DFT results

## monoclinic Cs3Cu5O4 (C2/m, #12)
r2SCAN+rVV10 results
volume: 22.8 Å³ per atom
experiment: Cs3Cu5O4 (P21/c): volume = 23.04 Å³/atom (diffraction)

## tetragonal B4BaRu4 (P42/n, #86), (110) surface plane
DFT (PBE) results
surface energy: 1.44 J/m²

## ⅔ N + ⅓ CH3 on the C face of 3C-SiC(111) at −0.5% strain
DFT (PBEsol) results
grafting energy: -0.474 eV per site

## H in a dilute Cu–Sc alloy (2000 ppm Sc) at 300 °C
VASP (PBEsol) results
migration barrier: 0.410 eV
trap's binding energy: 0.0670 eV
log10 of the apparent Sieverts' constant in mol/(m³ Pa^½): -2.90
log10 of the permeability in mol/(m s Pa^½): -12.79

## BN: monolayer hexagonal BN with 2 C and 1 Si added, and 1 B and 1 N removed, structure 169026
Our DFT code (PBEsol) results
energy from the start: -1.94 eV

## orthorhombic OSe2W (Cmme, #67), (110) surface plane
r2SCAN+rVV10 results
remark: perhaps lowered by a distortion
surface energy: 0.28 J/m²

## trigonal MgRh3Te6 (P-31c, #163)
DFT (r2SCAN) results
magnetic moment: 0.00 μB per atom

## cubic Ga3IrSc (Pm-3m, #221)
DFT (r2SCAN) results
density: 9.20 g/cm³
energy above competing phases: 20 meV/atom
cohesive energy: 4.62 eV/atom
states at Fermi level: 0.40 per eV per atom

## tetragonal HfLaMo3Ta5 (P4/nmm, #129)
DFT (r2SCAN) results
density: 13.00 g/cm³
cohesive energy: 6.79 eV/atom
states at Fermi level: 0.935 per eV per atom

## ScAsTe (Cmcm)
DFT (PBE) results
density: 5.17 g/cm³
energy above competing phases: 44 meV/atom
cohesive energy: 4.12 eV/atom
states at Fermi level: 0.33 per eV per atom

## tetragonal PPt5Sn (P4/mmm, #123)
DFT (r2SCAN) results
volume: 15.9 Å³ per atom

## ThCu2Ge2 (I4/mmm), (112) surface
r2SCAN+rVV10 results
surface energy: 1.49 J/m²

## cubic lithium gallium nitride (Ia-3, #206)
DFT (r2SCAN) results
magnetic moment: 0.00 μB per atom

## orthorhombic scandium oxyfluoride (Fdd2, #43)
G₀W₀@r2SCAN results
least direct gap by G0W0 from r2SCAN: 7.73 eV
excess of the least direct gap over the band gap by G0W0 from r2SCAN: 0.11 eV

## hexagonal FeN2W (P63/mmc, #194)
DFT (r2SCAN) results
magnetic moment: 1.00 μB per atom

## tetragonal Fe2P2Pr (I4/mmm, #139)
DFT (r2SCAN) results
volume: 16.5 Å³ per atom

## LaIrSi3 (I4mm), (112) surface
DFT (r2SCAN) results
surface energy: 1.38 J/m²

## cubic AlC4Si3 (P-43m, #215)
DFT (r2SCAN) results
magnetic moment: 0.00 μB per atom

## Gd2Ni2In (Cmmm)
DFT (r2SCAN) results
volume: 20.7 Å³ per atom

## Ga-doped SiGe (30% Ge, [Ga] = 10^20.1 cm⁻³) grown at 700 °C
VASP (PBEsol) results
log10 of the holes per cm³: 20.10
log10 of the solubility per cm³: 20.10
supersaturation: -0.00130 eV

## PbCdO3 (R3c)
r2SCAN+rVV10 results
formation energy: -1.17 eV per atom

## westerveldite (iron arsenide)
DFT (r2SCAN) results
largest atomic moment: 2.03 μB
magnetisation: 0.00 T
size of the spin polarisation at Fermi level: 0.0 %
lead of parallel spins over the best other order: -148 meV per magnetic atom
experiment: ordered moment = 0.5 μB (MnP type, for Fe, double-helical magnetic order)

## rhombohedral AlGaPSe (R3m, #160)
optB86b-vdW results
formation energy: -0.61 eV per atom

## orthorhombic BiCs2F5 (Cmcm, #63)
DFT (r2SCAN) results
computed band gap: 5.66 eV

## trigonal Al2LiPt2Ra (P-3m1, #164)
r2SCAN+rVV10 results
magnetic moment: 0.00 μB per atom

## orthorhombic Bi2CsMgPt5 (Amm2, #38)
r2SCAN+rVV10 results
density: 12.07 g/cm³
energy above competing phases: 29 meV/atom
cohesive energy: 4.70 eV/atom
states at Fermi level: 0.50 per eV per atom

## rhombohedral Al2As2O7Rb2 (R-3m, #166)
DFT (r2SCAN) results
electronic permittivity by r2SCAN: 2.71

## hexagonal F6InY (P-6, #174)
r2SCAN+rVV10 results
computed band gap: 5.71 eV

## orthorhombic Ba2LiPt2 (Immm, #71)
DFT (PBE) results
magnetic moment: 0.00 μB per atom

## monoclinic Bi2MgS4 (C2/m, #12)
DFT (r2SCAN) results
density: 5.13 g/cm³
energy above competing phases: 9 meV/atom
cohesive energy: 3.35 eV/atom

## Tl3GaS3 (Cmc21)
optB86b-vdW results
density: 6.76 g/cm³
energy above competing phases: 16 meV/atom

## Cs2Ag2SnS4 (Pccm)
DFT (r2SCAN) results
volume: 28.5 Å³ per atom